{"formula": "hexagonal zinc monosulfide", "case": "started as wurtzite", "xc": "rev-vdW-DF2", "computed minimum direct band gap [eV]": 2.033, "experiment": "band gap 3.91 eV (2H, 2 K, gap at Gamma)"}
{"formula": "monoclinic molybdenum dioxydibromide", "sg": "Cc, #9", "xc": "PBE", "computed minimum direct band gap [eV]": 1.082}
{"formula": "cubic ordered Sc0.25Al0.75N", "sg": "Pm-3m, #221", "case": "at 12 GPa", "xc": "PBE", "computed minimum direct band gap [eV]": 2.022}
{"formula": "trigonal Ga2AlSb3", "sg": "P3m1, #156", "xc": "PBE", "remark": "doubtful: the gap is so narrow that the bands may be crossed or inverted", "computed minimum direct band gap [eV]": 0.063}
{"formula": "monoclinic Sc5AlN6", "sg": "C2/m, #12", "case": "+0.5% uniaxial strain along [100]", "xc": "PBE", "computed minimum direct band gap [eV]": 0.232}
{"formula": "cubic double perovskite MgSr2TeO6", "sg": "Fm-3m, #225", "xc": "GW (G0W0 from PBE)", "computed minimum direct band gap [eV]": 5.018}
{"formula": "ScInAlN3", "sg": "P3m1", "xc": "LDA", "computed minimum direct band gap [eV]": 2.103}
{"formula": "Ba3SrMo4O16", "sg": "P1", "case": "+1.5% biaxial strain in the (010) plane", "xc": "HSE06@PBE", "computed minimum direct band gap [eV]": 5.807}
{"formula": "orthorhombic ordered GaAs0.75Sb0.25", "sg": "Pmm2, #25", "xc": "HSE06", "computed minimum direct band gap [eV]": 0.890, "experiment": "GaAs0.75Sb0.25 (alloy, F-43m): band gap 1.08 eV (film, 300 K, photoemission)"}
{"formula": "tetragonal hafnium(IV) oxide", "sg": "P42/nmc, #137", "case": "at 10 GPa", "xc": "GW (G0W0 from PBE)", "computed minimum direct band gap [eV]": 6.411, "experiment": "HfO2 (monoclinic, P21/c) at ambient pressure: smallest direct gap 5.61 eV (powder, 300 K, diffuse reflectance)"}
{"formula": "tetragonal ordered Sc0.5In0.5N", "sg": "P4/mmm, #123", "case": "-0.5% uniaxial strain along [110]", "xc": "r²SCAN0", "computed minimum direct band gap [eV]": 3.014}
{"formula": "trigonal Ge2SbInTe5", "sg": "P3m1, #156", "xc": "rVV10", "computed minimum direct band gap [eV]": 0.584}
{"formula": "10H-carborundum", "sg": "P3m1, #156", "xc": "PBEsol", "computed minimum direct band gap [eV]": 3.015, "experiment": "SiC (3C, F-43m): smallest direct gap 5.8 eV (X5v-X1c critical point transition, assigned with band calculation, reflectivity)"}
{"formula": "InSe", "case": "sheet, -1.5% biaxial strain in its plane", "xc": "PBE", "computed minimum direct band gap [eV]": 1.691}
{"formula": "layered hexagonal scandium(III) nitride", "xc": "GW (G0W0 from PBE)", "computed minimum direct band gap [eV]": 2.231, "experiment": "ScN (rock-salt, Fm-3m): smallest direct gap 2.1 eV"}
{"formula": "trigonal ordered MoSe1.5Te0.5", "sg": "P3m1, #156", "case": "+0.5% biaxial strain in the (0001) plane", "xc": "PBE+D3(BJ)", "computed minimum direct band gap [eV]": 1.063, "experiment": "MoSe1.5Te0.5 (alloy, P63/mmc): optical gap 1.42 eV (1 layer, photoluminescence peak)"}
{"formula": "monoclinic ZrGeSiO6", "sg": "P2, #3", "xc": "HSE06@PBE", "computed minimum direct band gap [eV]": 6.492}
{"formula": "HfPbSi2O8", "sg": "I-4m2", "xc": "HSE06@PBE", "computed minimum direct band gap [eV]": 2.677}
{"formula": "cubic ordered Ba0.5Sr0.5HfO3", "sg": "Fm-3m, #225", "xc": "HSE06@PBE", "computed minimum direct band gap [eV]": 5.384}
{"formula": "tetragonal scandium orthotantalate", "sg": "P-4m2, #115", "xc": "HSEsol", "computed minimum direct band gap [eV]": 4.328}
{"formula": "Mo2SeTe3", "sg": "P3m1", "case": "-1% uniaxial strain along [0001]", "xc": "HSE06@PBE", "computed minimum direct band gap [eV]": 1.229}
{"formula": "ordered In0.5Ga0.5S0.5Se0.5", "case": "two-dimensional (2D) nanosheet, +2% uniaxial strain along a shortest lattice vector", "xc": "optB86b-vdW", "computed minimum direct band gap [eV]": 1.205}
{"formula": "trigonal GaB2PAs2", "sg": "P3m1, #156", "xc": "GW (G0W0 from PBE)", "computed minimum direct band gap [eV]": 2.098}
{"formula": "NaNbO3", "sg": "R3m", "case": "+4.5% shear strain between [1-100] and [11-20]", "xc": "HSE06@PBE", "computed minimum direct band gap [eV]": 4.745, "experiment": "unstrained NaNbO3 (Pbcm): smallest direct gap 4.45 eV (295 K, spectroscopic ellipsometry)"}
{"formula": "rhombohedral gallium monophosphide", "sg": "R-3m, #166", "case": "at 8 GPa", "xc": "GW (G0W0 from PBE)", "computed minimum direct band gap [eV]": 1.896, "experiment": "GaP (F-43m) at ambient pressure: smallest direct gap 2.77 eV (298 K, spectroscopic ellipsometry)"}
{"formula": "trigonal ordered Ge0.25Si0.75O2", "sg": "P321, #150", "case": "-1% biaxial strain in the (0001) plane", "xc": "HSE06@PBE", "computed minimum direct band gap [eV]": 6.525}
{"formula": "trigonal Ga3PAs2", "sg": "P3m1, #156", "case": "+1.5% shear strain between [0001] and [1-100]", "xc": "HSE06@PBE", "computed minimum direct band gap [eV]": 1.262}
{"formula": "ScCu2AlO4", "sg": "P-3m1", "case": "on the lattice of ScCu2GaO4", "xc": "HSE06", "computed minimum direct band gap [eV]": 3.930}
{"formula": "hexagonal boron nitride", "case": "+1.2% uniaxial strain along [1-100]", "xc": "LDA", "computed minimum direct band gap [eV]": 3.379, "experiment": "BN (hexagonal (layered), P63/mmc): smallest direct gap 6.42 eV (film, 300 K, photocurrent excitation spectroscopy)"}
{"formula": "cubic perovskite lead metastannate", "case": "at 4 GPa, started as Pmmm", "xc": "PBEsol", "computed minimum direct band gap [eV]": 2.873, "experiment": "PbSnO3 (Fd-3m) at ambient pressure: band gap 2.8 eV (powder, UV-vis diffuse reflectance)"}
{"formula": "cubic calcium metastannate", "sg": "Pm-3m, #221", "case": "on the lattice of PbSnO3", "xc": "HSE06@PBE", "computed minimum direct band gap [eV]": 3.933}
{"formula": "tetragonal rubidium fluoroborate", "sg": "P4/mbm, #127", "xc": "PBE0", "computed minimum direct band gap [eV]": 9.029}